DFT results

FrScSe₂ (No. 166) | PET-MAD-S 1.6+D3(BJ) (machine-learned potential) | bulk modulus 41 GPa
Al₅PBi₂Sb₂ (No. 160), biaxially strained by +1.6% in the (0001) plane | DFT (LDA) | energy relative to the unstrained cell 4.935 meV/atom | mean in-plane stress, positive in tension 1.747 GPa
CoNiZn₂ (No. 123) | r2SCAN+SOC | density of states within about 0.2 eV of the Fermi level 0.562 states/eV per atom
Zr₂TiNbGe₂ (No. 115) | DFT (PBEsol) | volume 17.9 Å³ per atom
SbSO₃F (No. 11) | N12 | mean electron effective mass 0.93 electron masses
chalcopyrite ZnGeAs₂, -3% strain applied along the [100] axis | DFT (LDA) (remark: without LO-TO splitting) | highest zone-center phonon frequency 279 cm⁻¹ [observed: unstrained ZnGeAs2 (I-42d): highest zone-centre phonon = 276 cm⁻¹ (room-temperature micro-Raman)]
MgScGe₂ (No. 123) | hybrid DFT (HSE06) | bulk modulus 75 GPa
CsNaLi₂Te₂ (No. 99) | hybrid DFT (HSE06) | theoretical band gap 2.55 eV
Ga₆PNSb₄ (No. 21) | MACE-MPA-0 (machine-learned potential) | shear modulus (Hill average) 24.08 GPa | Young's modulus (Hill average) 63.51 GPa | highest zone-centre vibration of the computed cell 383.3 cm⁻¹ | energy of mixing from Ga3NSb2 and Ga3PSb2 in the I-4m2 structure 4.714 meV/atom | Poisson's ratio (Hill average) 0.319 | Vickers hardness (empirical estimate) 3.636 GPa
Sc₆Cr₂InS₃ (No. 12) | DFT (r2SCAN) (remark: not the ground state) | density 3.993 g/cm³ | mean distance to the nearest neighbour 2.671 Å | lattice constant a 6.028 Å | lattice constant b 10.46 Å | lattice constant c 7.972 Å | β of the conventional cell 104.7 °
Re4S5Se3 (P3m1), on the lattice of W4S5Se3 | rVV10 | mean distance to the nearest neighbour 2.471 Å | mean distance from the Re site to its 6 nearest neighbours 2.483 Å
Hf₂Cr₃Mn (No. 166) | AM05 | volume 14.0 Å³ per atom
CaLaPTe (No. 160) | DFT (PBEsol) | bulk modulus 55 GPa
VTaNbIr (No. 216) | DFT (r2SCAN) | density 13.80 g/cm³ | mean distance to the nearest neighbour 2.724 Å | lattice constant a 6.290 Å | mean distance from the V site to its 8 nearest neighbours 2.724 Å
CdSnS₂ (No. 38), cell parameters taken from PbSnS₂ | DFT (LDA) | lowest optical phonon at the zone centre (negative if imaginary) -84.82 cm⁻¹
AgCuIn (I4mm), -4.5% biaxial strain in the (100) plane, other dimensions held | DFT (PBEsol) | density of states within about 0.2 eV of the Fermi level 0.231 states/eV per atom | mean Fermi velocity 12.19 10⁵ m/s | energy relative to the unstrained cell 52.47 meV/atom | mean in-plane stress, positive in tension -12.95 GPa
Ta₅Fe (No. 123), (100) biaxial strain, ε∥ = +2.4%, ε⊥ = 0 | DFT (LDA) | net magnetic moment 0.06 μB per atom
InSb, -1% strain applied along the [110] axis | hybrid DFT (HSE06) | energy relative to the unstrained cell 0.839 meV/atom
Ag4Al3 (Immm), +1% biaxial strain in the (001) plane | DFT (r2SCAN) | lattice constant a 3.005 Å | lattice constant b 3.960 Å | lattice constant c 19.47 Å | density 7.347 g/cm³ | mean distance to the nearest neighbour 2.738 Å | shortest distance from Ag to its first shell of neighbours 2.704 Å
TiSn₂Se₆ (No. 12), -2.4% strain applied along the [010] axis | rVV10 | lowest optical phonon at the zone centre (negative if imaginary) -36.87 cm⁻¹
K₂Li₂PbO₄ (No. 12) | rSCAN | theoretical smallest direct gap 2.387 eV
NaBe₄As₃ (No. 166) | DFT (PBEsol) | elastic Debye temperature 438.8 K
SrPt₂Al (No. 166) | DFT (PBEsol) | formation energy -0.85 eV per atom
LuNbO₄ (No. 13) | DFT (PBEsol) | theoretical band gap 3.36 eV